formula	symmetry	system	experiment	functional	remark	atomic volume [Å^3/atom]
2H-WSe2	P63/mmc	-	volume 20.26 Å³/atom (diffraction)	LDA	-	19.5
monoclinic WVSn<sub>2</sub>S<sub>8</sub>	C2/m	under uniaxial strain of +1.5% in the [010] direction	-	PBEsol	-	21.9
trigonal InGe<sub>2</sub>BiSe<sub>5</sub>	P3m1	-	-	rev-vdW-DF2	-	25.5
tetragonal gallium(III) phosphate (GaPO<sub>4</sub>)	I-4	-	GaPO4 (P3121): volume 12.74 Å³/atom (293 K, diffraction)	PET-MAD-S 1.6 (machine-learned potential)	-	14.8
rhombohedral Sn<sub>3</sub>Si<sub>5</sub>	R3m	+2.4% equibiaxial strain in (0001)	-	GFN1-xTB (tight binding)	-	26.6
orthorhombic MgZnO<sub>2</sub>	Pmc2<sub>1</sub>	-	-	PBEsol	-	11.9
monoclinic CuPO<sub>2</sub>H<sub>2</sub>	C2/m	-	-	PBE+D4	-	11.5
rhombohedral barium metatitanate	-	under uniaxial strain of +1.5% in the [0001] direction	unstrained BaTiO3 (R3m): volume 12.84 Å³/atom (diffraction)	PBEsol	-	12.9
monoclinic AgVOF<sub>4</sub>	P2<sub>1</sub>/c	-	-	PBE+U	-	15.5
cubic Ba<sub>2</sub>LaPaO<sub>6</sub>	Fm-3m	-	-	MACE-MPA-0 (machine-learned potential)	-	18.8
trigonal Ge<sub>5</sub>Si	P3m1	at a pressure of 0.5 GPa	-	GFN1-xTB (tight binding)	-	23.8
Li2PdH4	I4/mmm	-	-	PBEsol	-	9.0
ilmenite CoMnO<sub>3</sub>	-	-	-	MACE-MPA-0 (machine-learned potential)	not the ground state	10.4
monoclinic ZrPtSe<sub>4</sub>	P2/m	at a pressure of 1 GPa	-	GFN1-xTB (tight binding)	doubtful: it relaxed to a cell whose proportions differ from the given one's by over 8%	21.2
trigonal GeSi<sub>5</sub>	P3m1	-	-	WC	-	20.5
rhombohedral TiZr<sub>2</sub>Se<sub>6</sub>	R-3	-	-	rev-vdW-DF2	-	23.9
monoclinic CdSnSi<sub>2</sub>O<sub>7</sub>	C2	+1.5% equibiaxial strain in (001)	-	MACE-MPA-0 (machine-learned potential)	-	12.5
hexagonal Au<sub>2</sub>In	P6<sub>3</sub>/mmc	-	-	MACE-MPA-0 (machine-learned potential)	-	19.8
rhombohedral Ni<sub>2</sub>CuSn	R3m	-2% equibiaxial strain in (0001)	unstrained Ni2CuSn (Fm-3m): volume 13.05 Å³/atom (diffraction)	PBEsol	-	12.6
PtPd3Ge2Si2	Pm	-	-	MACE-MPA-0 (machine-learned potential)	-	15.7
trigonal ZrSnS<sub>2</sub>Se<sub>2</sub>	P3m1	under uniaxial strain of -1% in the [1-100] direction	-	PET-MAD-S 1.6+D3(BJ) (machine-learned potential)	-	24.2
Ga4TeSeS2	P3m1	-	-	PBE+D3(BJ)	-	24.3
hexagonal manganese monotelluride (MnTe)	P6<sub>3</sub>/mmc	at a pressure of 3 GPa	MnTe (P63/mmc) at ambient pressure: volume 25.20 Å³/atom (diffraction)	MACE-MPA-0 (machine-learned potential)	doubtful: it relaxed to a cell whose proportions differ from the given one's by over 8%	21.7
monoclinic BaVN<sub>2</sub>O<sub>8</sub>	C2/m	-	-	PBE+U	-	12.2